{"compound": "cubic BaSnO3", "space_group": "Pm-3m", "system": "started as Pmmm", "method": "PBE0", "theoretical Eg^dir [eV]": 3.698, "energy per atom referenced to the Pm-3m structure [meV/atom]": 0.00, "measured": "smallest direct gap 3.57 eV (cubic perovskite, single crystal, 300 K, STEM-EELS)"}
{"compound": "Heusler Co2MnGa", "space_group": "Fm-3m", "system": "at 4 GPa", "method": "DFT-PBEsol", "volume per atom [Å³/atom]": 11}
{"compound": "Ba2TiPbO6", "space_group": "Amm2, #38", "system": "+3% biaxial strain in the (001) plane", "method": "LDA+U", "volume per atom [Å³/atom]": 14}
{"compound": "W3MoSe4Te4", "space_group": "Pmm2, #25", "method": "PBE+D3(BJ)", "electron effective mass [m0]": 0.57}